Crystal, Symmetry, Case, Functional, Result, measured
Ti4NiBi2, I4/mcm, -, DFT-r2SCAN, bulk modulus 89 GPa, -
SnAgF6, No. 2, -, DFT-r2SCAN, shear modulus 14 GPa; Young's modulus 35 GPa, -
zinc-blende GaAs, No. 216, -, DFT-r2SCAN, net magnetic moment 0.00 μB per atom, -
pyrochlore Ru2In2O7, -, (110) facet, DFT-r2SCAN, ionization potential 4.87 eV, -
Sn2Ir, No. 225, -, DFT-r2SCAN, volume 21.5 Å³ per atom, volume = 21.22 Å³/atom (diffraction)
reidite (ZrSiO4), I41/a, -, derived from the RPA on formation and cohesion (on r2SCAN's orbitals), formation energy per O atom by the RPA -5.03 eV, -
BaSr2Br6, P-31m, -, DFT-r2SCAN, formation energy -2.41 eV per atom, -
AlCu4Y, No. 65, -, DFT-r2SCAN, energy given off on taking up solid S 3.37 eV per S atom; mass that the first step takes up as S 9.9 %, -
Mn5Ge, No. 65, -, revTPSS, net magnetic moment 0.00 μB per atom, -
olivine-type MnCaGeO4, -, -, "r2SCAN+U, by a search for non-collinear orders", net moment with spins free to turn 0.00 μB per formula unit, -
grattarolaite (Fe3O7P), No. 160, -, r2SCAN+U, density 4.03 g/cm³; energy above competing phases 6 meV/atom, "density = 4.06 g/cm³ (single crystal, 298 K, X-ray diffraction)"
Cd3Te2S, P3m1, -, r2SCAN+rVV10, shear modulus 14 GPa; Young's modulus 38 GPa, -